When a Cl substitutional on Se in trigonal PbSnSSe (space group P3m1, #156) (1 out of 9) is calculated with rev-vdW-DF2, the lattice constant a is 4.106 angstrom, the c is 7.618 angstrom, the average distance from the dopant site to its 3 nearest neighbors is 3.014 angstrom and the per-atom volume change ΔV/V0 is -0.634 %.

When B20 NiSi (space group P213) is calculated with r2SCAN meta-GGA, the lattice constant a is 4.464 angstrom.

When face-centered cubic Pb is calculated with DFT (PBEsol), the lattice constant a is 4.947 angstrom, the mass per unit volume is 11.37 g/cm3, the average nearest-neighbor distance ⟨dNN⟩ is 3.498 angstrom and the average distance between Pb and its 12 nearest neighbours is 3.498 angstrom. Measurements on it find a = 4.949 Å (293 K) and a density of 11350 kg/m³ (293 K).

We ran DFT (PBEsol) on B substituting for N (next to 3 Hf and 3 Zr) in Hf2Zr2TiN5 (space group R-3m) (20% B) and found that its lattice constant a is 3.199 angstrom, its c is 39.24 angstrom, its average distance from the dopant site to its 6 nearest neighbors is 2.332 angstrom and its per-atom volume change ΔV/V0 is 4.031 %.

When tetragonal CaNi₂Si₂ (space group I4/mmm, #139) is calculated with DFT (PBE), the lattice constant a is 4.002 angstrom, the c is 9.661 angstrom, the mass per unit volume is 4.586 g/cm3, the average nearest-neighbor distance ⟨dNN⟩ is 2.468 angstrom and the shortest interatomic distance is 2.311 angstrom. When CaNi2Si2 (I4/mmm) is measured, a = 3.987, c = 9.672 Å (diffraction).

We ran DFT (PBE) on tetragonal CrTiN₂ (space group P4/mmm, #123) and found that its lattice constant a is 2.976 angstrom and its c is 4.181 angstrom.

When cubic ReSTe (space group F4̄3m, #216) is calculated with DFT (PBEsol), the lattice constant a is 10.04 angstrom. Measurements on ReSTe (F-43m) find a = 10.057 Å (diffraction).

When trigonal Ge₂BiAsTe₅ (space group P3m1, #156) is calculated with rev-vdW-DF2, the lattice constant a is 4.238 angstrom and the c is 16.98 angstrom.

We ran DFT (PBE) on tetragonal Ge₅Si (space group I4̄m2, #119) and found that its lattice constant a is 4.042 angstrom, its c is 17.11 angstrom, its mass per unit volume is 4.649 g/cm3, its average nearest-neighbor distance ⟨dNN⟩ is 2.466 angstrom and its shortest distance between non-H atoms is 2.447 angstrom.

When η-Hf₃N₂ (space group R3̄m, #166) is calculated with r2SCAN meta-GGA, the lattice constant a is 3.209 angstrom, the c is 23.31 angstrom, the mass per unit volume is 13.50 g/cm3, the average nearest-neighbor distance ⟨dNN⟩ is 2.268 angstrom and the shortest interatomic distance is 2.248 angstrom. In experiments on it, a = 3.206, c = 23.26 Å (ε, X-ray powder diffraction).

When K3AgCr2O8 (space group P-3m1) is calculated with DFT (PBE), the lattice constant a is 5.942 angstrom, the c is 7.665 angstrom, the mass per unit volume is 3.239 g/cm3, the average nearest-neighbor distance ⟨dNN⟩ is 1.944 angstrom and the average distance between Cr and its 4 nearest neighbours is 1.663 angstrom.

We ran r2SCAN meta-GGA on Pb5S3Se2 (space group R-3m) and found that its lattice constant a is 4.282 angstrom, its c is 52.44 angstrom, its mass per unit volume is 7.718 g/cm3, its average nearest-neighbor distance ⟨dNN⟩ is 3.020 angstrom and its shortest interatomic distance is 2.996 angstrom.

When wurtzite CdTe (space group P63mc) is calculated with DFT (PBE), the lattice constant a is 4.675 angstrom, the c is 7.666 angstrom, the mass per unit volume is 5.493 g/cm3, the average nearest-neighbor distance ⟨dNN⟩ is 2.866 angstrom and the shortest interatomic distance is 2.866 angstrom. In the lab, CdTe (P63mc) shows a = 4.57, c = 7.47 Å and a density of 5.9 g/cm³ (wurtzite, 300 K).

When a Co substitutional on Pt in orthorhombic Ir₆Pt (space group Immm, #71) (25% Co doping) is calculated with DFT (PBEsol), the lattice constant a is 2.710 angstrom, the b lattice parameter is 3.827 angstrom, the c is 18.95 angstrom, the average distance from the dopant site to its 12 nearest neighbors is 2.688 angstrom and the per-atom volume change ΔV/V0 is -1.031 %.

We ran DFT (PBEsol) on a Fe substitutional on Si in orthorhombic ordered Ge₀.₅Si₀.₅O₂ (space group C222₁, #20) (1 out of 4) and found that its lattice constant a is 6.873 angstrom, its b lattice parameter is 7.284 angstrom, its c is 7.127 angstrom, its average distance from the dopant site to its 4 nearest neighbors is 1.768 angstrom and its per-atom volume change ΔV/V0 is 1.579 %.

We ran r2SCAN+D3(BJ) on Mg substituting for Sb in rhombohedral Sb2Te3 (space group R-3m) (25% Mg) and found that its lattice constant a is 4.244 angstrom, its c is 29.70 angstrom, its average distance from the dopant site to its 6 nearest neighbors is 2.952 angstrom and its per-atom volume change ΔV/V0 is -5.554 %.

We ran DFT (PBEsol) on SiGe (space group Imm2) and found that its lattice constant a is 3.932 angstrom, its b lattice parameter is 11.78 angstrom, its c is 5.556 angstrom, its mass per unit volume is 3.900 g/cm3, its average nearest-neighbor distance ⟨dNN⟩ is 2.378 angstrom and its average distance between Ge and its 4 nearest neighbours is 2.425 angstrom.

We ran PBE+D3(BJ) on a Br substitutional on S (site 1 of 4) in hexagonal ordered W₀.₂₅Mo₀.₇₅S₂ (space group P6̄m2, #187) (4.17% Br doping) and found that its lattice constant a is 3.151 angstrom, its c is 24.31 angstrom, its average distance from the dopant site to its 3 nearest neighbors is 2.632 angstrom and its per-atom volume change ΔV/V0 is 0.733 %.

When a P substitutional on Si (next to 4 C) in monoclinic GeSi₃C₃Sn (space group Cm, #8) (8.33% P doping) is calculated with DFT (PBEsol), the lattice constant a is 12.69 angstrom, the b lattice parameter is 3.396 angstrom, the c is 5.963 angstrom, the average distance from the dopant site to its 4 nearest neighbors is 2.256 angstrom and the per-atom volume change ΔV/V0 is 1.459 %.

When tetragonal CuMnAs is calculated with DFT (PBE), the lattice constant a is 3.682 angstrom and the c is 6.420 angstrom. As measured, CuMnAs (P4/nmm) has a = 3.82, c = 6.318 Å (film, X-ray diffraction).

We ran DFT (PBEsol) on trigonal ordered Hg₀.₅Zn₀.₅Se (space group P3m1, #156) and found that its lattice constant a is 4.139 angstrom, its c is 6.871 angstrom, its mass per unit volume is 6.905 g/cm3, its average nearest-neighbor distance ⟨dNN⟩ is 2.499 angstrom and its shortest interatomic distance is 2.439 angstrom.

We ran DFT (PBEsol) on monoclinic AlBP₂ (space group Cm, #8) and found that its lattice constant a is 13.08 angstrom, its b lattice parameter is 3.376 angstrom, its c is 6.182 angstrom, its mass per unit volume is 2.638 g/cm3, its average nearest-neighbor distance ⟨dNN⟩ is 2.053 angstrom and its angle between the a and c axes of the conventional cell is 113.1 degrees.

We ran DFT (PBE) on a Ga substitutional on Si in rhombohedral SiC (space group R3̄m, #166) (1 out of 14) and found that its lattice constant a is 3.102 angstrom, its c is 16.12 angstrom, its average distance from the dopant site to its 3 nearest neighbors is 2.039 angstrom and its per-atom volume change ΔV/V0 is 0.969 %.

We ran DFT (PBEsol) on LiCoPO4 (space group I-4) and found that its lattice constant a is 4.750 angstrom, its c is 7.322 angstrom, its mass per unit volume is 3.233 g/cm3, its average nearest-neighbor distance ⟨dNN⟩ is 1.672 angstrom and its shortest interatomic distance is 1.552 angstrom.